AcIr2Ge2 in P4/nmm
functional: r2SCAN meta-GGA
net spin moment: 0.00 μB/atom

Ti₂MoIn in Fm3̄m
functional: r2SCAN meta-GGA
net spin moment: 0.00 μB/atom

SrOsSi in P4/nmm
functional: optB86b-vdW
net spin moment: 0.00 μB/atom

MnFeCoAl in F4̄3m
functional: r2SCAN meta-GGA
net spin moment: 0.74 μB/atom
experimental value: saturation moment per atom 0.775 μB (5 K, SQUID magnetometry)

YAu₂ in I4/mmm
functional: r2SCAN meta-GGA
net spin moment: 0.00 μB/atom

Ca₂HgZnS₄ in I4̄2m
functional: HSE06 hybrid DFT
net spin moment: 0.00 μB/atom

CdBiAs in R3m
functional: r2SCAN+rVV10
net spin moment: 0.00 μB/atom

GdBN₂ in R3̄c
functional: r2SCAN meta-GGA
remark: the magnetic order is undecided
net spin moment: 0.00 μB/atom

K₂AuGa in R3m
functional: rev-vdW-DF2
net spin moment: 0.00 μB/atom

Ti₅In₂Sb in I4/mcm
functional: r2SCAN meta-GGA
net spin moment: 0.00 μB/atom

Hg₃ZrSe₂Cl₆ in P2₁/c
functional: r2SCAN+rVV10
net spin moment: 0.00 μB/atom

rubidium tungstate (Rb₂WO₄) in C2/m
functional: HSE06 hybrid DFT
net spin moment: 0.00 μB/atom

Hf₃TiSn₄O₁₂ in Pm
functional: HSE06 hybrid DFT
net spin moment: 0.00 μB/atom

Sc₈Se₃S₄ in C2/m
functional: r2SCAN meta-GGA
net spin moment: 0.00 μB/atom

K₂SnP₂S₆ in P3̄
functional: r2SCAN+rVV10
net spin moment: 0.00 μB/atom

LiCoN in Pnma
functional: r2SCAN meta-GGA
net spin moment: 0.00 μB/atom

Sc₂SnP in P6₃/mmc
functional: r2SCAN meta-GGA
net spin moment: 0.00 μB/atom

BiRhTe in P2₁3
functional: HSE06 hybrid DFT
net spin moment: 0.00 μB/atom

CoTe in P63/mmc
functional: r2SCAN+rVV10
net spin moment: 0.00 μB/atom

cubic dititanium carbide
functional: r2SCAN meta-GGA
net spin moment: 0.00 μB/atom

CaIrIn₄ in Pmma
functional: r2SCAN meta-GGA
net spin moment: 0.00 μB/atom

SrMn₄O₈ in C2/m
functional: r2SCAN meta-GGA
net spin moment: 0.00 μB/atom

In₅SnSb₃Te in P1
functional: optB86b-vdW
net spin moment: 0.00 μB/atom

NaSrSnNbO₆ in F4̄3m
functional: HSEsol
net spin moment: 0.00 μB/atom